| formula | space group | method | result | lab value |
|---|---|---|---|---|
| Ni9Sb2As | P4/mmm | r²SCAN | magnitude of the Ni spin magnetic moment with spin-orbit coupling 0.15 μB; total ms (with SOC) 1.32 μB per formula unit | - |
| Ag2CO3 | P31c | HSE06 | theoretical band-gap energy 2.25 eV | Ag2CO3 (monoclinic, P21/m): band gap 2.36 eV (powder, UV-vis diffuse reflectance) |
| LaMnAlGe2 | I-4m2 | r²SCAN | volume per atom 19.8 Å3/atom | - |
| trigonal K3Bi2PaO9 | P-3m1 | r²SCAN shifted to the HSE06 gap | RI (long-wavelength limit) 2.31; electronic dielectric constant 5.35; n at 589 nm 2.42; birefringence Δn at long wavelengths 0.162; birefringence Δn at 589 nm 0.005; direct absorption edge (α = 1 μm⁻¹) 1.26 eV | - |
| monoclinic Ba3AsS | P21/m | r²SCAN+rVV10 | shear modulus of elasticity 15.4 GPa; elastic modulus (E) 39.6 GPa; ν 0.28; D_calc 4.42 g/cc; bulk modulus 30.4 GPa; A^U 1.4 | - |
| monoclinic ordered AgTe0.5S0.5 | Cm | r²SCAN+rVV10 | volume per atom 23.3 Å3/atom | - |
| Na2CdSe2 | P3m1 | r²SCAN + SOC | valence-band ΔSO 0.34 eV; valence-band spin splitting Δv 0.00 meV; SOC-induced conduction-band spin splitting 0.00 meV; coefficient α of the linear-in-k spin splitting in the conduction band 0.07 eV Å | - |
| monoclinic C2H6GaI3Se | P21/c | r²SCAN+rVV10 | ⟨V_Bader⟩(Ga) 15.1 Å^3; ⟨V_Bader⟩(C) 11.8 Å^3; ⟨V_Bader⟩(H) 6.8 Å^3; ⟨V_Bader⟩(Se) 26.4 Å^3; ⟨V_Bader⟩(I) 52.4 Å^3 | - |